Computed values

compound, symmetry, system, experiment, theory, remark, result
LaYRu4Sb4 (lanthanum yttrium ruthenium antimonide), C2/m, +0.75% uniaxial strain along [001], -, PBE, -, volume 21.8 Å³/atom
NbMo2ReS8 (niobium molybdenum rhenium sulfide), P3m1, +3% biaxial strain in the (0001) plane, -, rev-vdW-DF2, -, lattice constant a 3.317 Å; lattice constant c 23.93 Å; density 5.296 g/cm³; mean distance to the nearest neighbour 2.443 Å; shortest distance from Re to its first shell of neighbours 2.404 Å; longest distance from Re to its first shell of neighbours 2.413 Å
Tl3NbSe4, I-43m, -, -, PBEsol, -, volume 29.5 Å³/atom
intermetallic DyY, P-6m2, -, -, LDA, -, volume 28.8 Å³/atom
Zn4Sn2SiGeO12, R3, -, -, r2SCAN, -, calculated smallest direct gap 2.498 eV
PbTiBr6 (lead titanium bromide), R3, -, -, PET-OMat-S+D3(BJ) (machine-learned potential), -, bulk modulus 13 GPa
1:2 ordered perovskite Ba3MgNb2O9, -, -, -, WC, -, hole mass (harmonic mean over directions) 1.216 m_e
CoPtCu, P3m1, -1.6% biaxial strain in the (0001) plane, -, LAK, -, net moment 0.74 μB/atom
HfO2 (hafnium oxide), Pbca, -, "HfO2 (monoclinic, P21/c): smallest direct gap 5.61 eV (powder, 300 K, diffuse reflectance)", HSEsol, -, calculated smallest direct gap 5.958 eV
YNbO4 (yttrium niobium oxide), P21/c, -1% biaxial strain in the (100) plane, -, PBEsol, -, longest distance from Nb to its first shell of neighbours 2.025 Å; strain normal to the (100) plane 0.870 %
IrOS, Cmmm, -, -, MACE-MPA-0 (machine-learned potential), -, volume 14.3 Å³/atom
AlB2-type LuB2, -, -1% biaxial strain in the (0001) plane, -, PET-MAD-S 1.6 (machine-learned potential), -, "energy relative to the unstrained cell 2.384 meV/atom; mean in-plane stress, positive in tension -3.533 GPa"
monteponite (CdO), -, -, volume 12.94 Å³/atom (diffraction), r2SCAN, -, volume 13.2 Å³/atom
alpha-Si3N4, -, +2.4% biaxial strain in the (0001) plane, unstrained Si3N4 (P31c): volume 10.49 Å³/atom (diffraction), PBE, -, volume 11.1 Å³/atom
Mg2ZnO3, P-3m1, -0.8% biaxial strain in the (0001) plane, -, PBEsol, -, static permittivity 13.3
intermetallic MgRh2Al, Fm-3m, -, -, MACE-MPA-0 (machine-learned potential), -, volume 14.3 Å³/atom
L10 NiFe, P4/mmm, -, volume 11.49 Å³/atom (diffraction), PBE, -, volume 11.3 Å³/atom
Cs2AgAlF6 (cesium silver aluminum fluoride), Fm-3m, -, -, PBEsol, -, mean electron mass 0.52 m_e
bcc Cs, -, -, "volume 110.45 Å³/atom (5 K, diffraction)", PBEsol, -, volume 108.4 Å³/atom
MnZnCl2Br2, C2/m, -, -, LDA (VWN)+U, -, largest spin moment on one atom 4.599 μB
BiPb2TaO6 (bismuth lead tantalum oxide), Fm-3m, -, -, revPBE, -, calculated band gap 0.79 eV
Cs2AgBiIBr5, I4mm, -, -, PBE, -, volume 39.5 Å³/atom
WO3 (tungsten oxide), Cmcm, "+3.6% uniaxial strain along [001], other dimensions held", -, MACE-MPA-0 (machine-learned potential), -, "energy relative to the unstrained cell 26.32 meV/atom; uniaxial stress, positive in tension 15.77 GPa"
Ca3Zr3Sn2C2 (calcium zirconium tin carbide), P-4m2, -, -, PBE, -, volume 21.5 Å³/atom
PtNiGeSi, P4mm, -, -, PBE, -, energy of formation -0.32 eV/atom
B20 OsSi, -, -, -, PET-MAD-S 1.6 (machine-learned potential), without LO-TO splitting, top optical phonon 466 cm-1
CaMgF4, P4/mmm, +2% biaxial strain in the (100) plane, -, PBE0@PBE, -, calculated smallest direct gap 9.119 eV
PtNiSi2 (platinum nickel silicide), Pm, -, -, PBEsol, -, volume 13.4 Å³/atom
NaSn2As2, R-3m, +0.75% biaxial strain in the (0001) plane, -, PBEsol, -, "density of states within about 0.2 eV of the Fermi level 0.334 states/eV per atom; energy relative to the unstrained cell 0.947 meV/atom; mean in-plane stress, positive in tension 0.756 GPa"
PbZn5SeTe5, P3m1, -, -, MACE-MPA-0 (machine-learned potential), -, volume 31.3 Å³/atom
Sr2ZrNbO6 (strontium zirconium niobium oxide), P4/mmm, -, -, SevenNet-0 (machine-learned potential), -, elastic constant C44 53.45 GPa
Ge5Si11, Pm, -, -, PBEsol, -, mean electron mass 0.27 m_e